Calculated properties

Crystal	Space group	Case	Method	Remark	Result	lab value
Pt$_{5}$S$_{8}$Se$_{2}$	P-3m1, No. 164	external pressure of 1.5 GPa	HSE06+D3	-	volume 18.0 Å³ per atom	-
InCu$_{2}$SnBi	C2/m, No. 12	-	DFT-PBEsol	-	density of states within about 0.2 eV of the Fermi level 0.360 states/eV per atom; shear modulus (Hill average) 20.14 GPa; Young's modulus (Hill average) 55.03 GPa; Poisson's ratio (Hill average) 0.366; longitudinal speed of sound in a polycrystal 3.278 km/s; transverse speed of sound in a polycrystal 1.506 km/s	-
AgLa2Tb	P4/mmm, no. 123	-	DFT-PBEsol	-	energy of formation -0.09 eV per atom	-
LiBaYICl$_{5}$	P1, No. 1	-	hybrid DFT (HSE06)	-	calculated smallest direct gap 5.404 eV	-
Ca$_{2}$ZrO$_{2}$Se$_{2}$	I4/mmm, No. 139	-	SevenNet-0 (machine-learned potential)	-	bulk modulus 82 GPa	-
Cs$_{5}$AgAs$_{2}$	R-3m, No. 166	-	DFT (r2SCAN)	-	volume 40.8 Å³ per atom	-
C$_{10}$H$_{4}$Br$_{4}$N$_{2}$	Cc, No. 9	external pressure of 4 GPa	rVV10	-	volume 12.6 Å³ per atom	C10H4Br4N2 (Cc) at ambient pressure: volume = 15.21 Å³/atom (110 K, diffraction)
Mn$_{2}$Ga$_{2}$AlIn	Pmm2, No. 25	Pmm2 ordering, 100% unlike pairs	DFT (r2SCAN)	-	net moment 0.77 μB per atom	-
GaIn$_{2}$B$_{2}$P$_{4}$N	Imm2, No. 44	-	PET-MAD-S 1.6 (machine-learned potential)	-	shear modulus (Hill average) 63.21 GPa; Young's modulus (Hill average) 157.5 GPa; Poisson's ratio (Hill average) 0.246; longitudinal speed of sound in a polycrystal 6.312 km/s; transverse speed of sound in a polycrystal 3.663 km/s; elastic Debye temperature 478.5 K	-
C26H8I2F14N2O4	P-1	-	r²SCAN+D3(BJ)	-	calculated band gap 1.83 eV	-
ScPd$_{2}$Ga$_{4}$	R-3m, No. 166	-	MACE-MPA-0 (machine-learned potential)	-	energy of formation -0.62 eV per atom	-
Cd3STe2	Imm2	-1% biaxial strain in the (001) plane	r²SCAN+rVV10	doubtful	hole mass (harmonic mean over directions) 0.226 m_e	-
CaCoIn$_{2}$	Cmcm, No. 63	at the lattice parameters of CaIrIn$_{2}$	DFT-PBEsol	-	density of states within about 0.2 eV of the Fermi level 0.798 states/eV per atom	-
Cu$_{2}$ZnGeSTe$_{3}$	Amm2, No. 38	-	LDA (VWN)	-	density of states within about 0.4 eV of the Fermi level 0.364 states/eV per atom	-
hexagonal FeGe	P6/mmm	-	DFT (LDA)	-	net moment 0.55 μB per atom	FeGe (P213): net moment = 0.5 μB/atom (on a bulk sample)
B20 manganese monogermanide	-	-	DFT (r2SCAN)	-	density of states within about 0.2 eV of the Fermi level 0.412 states/eV per atom; spin polarisation near the Fermi level -13.92 %; largest spin moment on one atom 2.521 μB	ordered moment = 1.83 μB (B20 cubic, for Mn, 10 K, neutron powder diffraction)
alpha-ferric oxide	-	-	hybrid DFT (HSE06)	-	calculated band gap 2.25 eV	band gap = 2.0 eV (hematite (corundum type), literature experiment)
YGaPbSi	P4/mmm, No. 123	-	r²SCAN+SOC	-	volume 22.2 Å³ per atom	-
Mg$_{4}$ZnSSe$_{4}$	P1, No. 1	-3% [001] uniaxial strain	PET-MAD-S 1.6+D3(BJ) (machine-learned potential)	-	volume 24.2 Å³ per atom	-
C$_{4}$H$_{9}$NS$_{3}$	P2$_{1}$2$_{1}$2$_{1}$, No. 19	-	HSE06+D3	-	mean electron mass 1.57 electron masses	-
gamma′-trinickel aluminide	Pm-3m, No. 221	-	rSCAN	doubtful: it includes the strain energy of another functional's geometry	energy of formation -0.42 eV per atom	formation enthalpy = -150.8 kJ/mol, or -0.3907 eV/atom (298 K)
CdMoN$_{2}$	P6$_{3}$mc, No. 186	-1.5% [0001] uniaxial strain	PET-MAD-S 1.6 (machine-learned potential)	-	volume 11.9 Å³ per atom	-
Ni3Sn	Fm-3m	at 4 GPa	hybrid DFT (HSE06)	-	calculated band gap 0.00 eV	Ni3Sn (P63/mmc) at ambient pressure: band gap = 0 eV (a metal, no gap)
MgZn2Te3	Cm	-	DD-RSH-CAM	-	calculated band gap 2.50 eV	-
Hf$_{3}$ZrSb$_{4}$O$_{2}$	Amm2, No. 38	-	DFT-PBEsol	-	energy of formation -1.00 eV per atom	-
ZnHgSSe	P3m1, No. 156	-3% (10-10) biaxial strain	DFT-PBEsol	doubtful: the gap is so narrow that the bands may be inverted	hole mass (harmonic mean over directions) 0.107 m_e	-
Au$_{5}$AsS$_{4}$	P-1, No. 2	-	PET-MAD-S 1.6 (machine-learned potential)	-	energy of formation 0.02 eV per atom	-
Co3Cu2AgIn2	R3m	-	r²SCAN+rVV10	-	density of states within about 0.2 eV of the Fermi level 0.522 states/eV per atom; spin polarisation near the Fermi level -43.65 %; largest spin moment on one atom 1.799 μB	-
ScMn$_{2}$In$_{4}$	I4/mmm, No. 139	-	DFT (r2SCAN)	doubtful: two programs disagree under PBEsol	density 7.052 g/cm³	-
Zr2Fe3Ni	R-3m	-	r²SCAN+rVV10	not the ground state	volume 14.5 Å³ per atom	-
potassium manganese chloride	Pm-3m, No. 221	(111) biaxial strain, ε$_{∥}$ = -3%, ε$_{⊥}$ = 0	DFT (r2SCAN)	doubtful	mean electron mass 5.12 electron masses	-
SrAu$_{2}$Al$_{2}$	P4/nmm, No. 129	-	DFT (r2SCAN)	-	lattice constant a 4.487 Å; lattice constant c 10.55 Å; density 8.373 g/cm³; mean distance to the nearest neighbour 2.769 Å	-